Computed values

We ran rev-vdW-DF2 on strontium dicarbide-I and found that its average volume per atom is 18.8 Å^3/atom. In experiments on it, the volume is 19.09 Å³/atom (diffraction).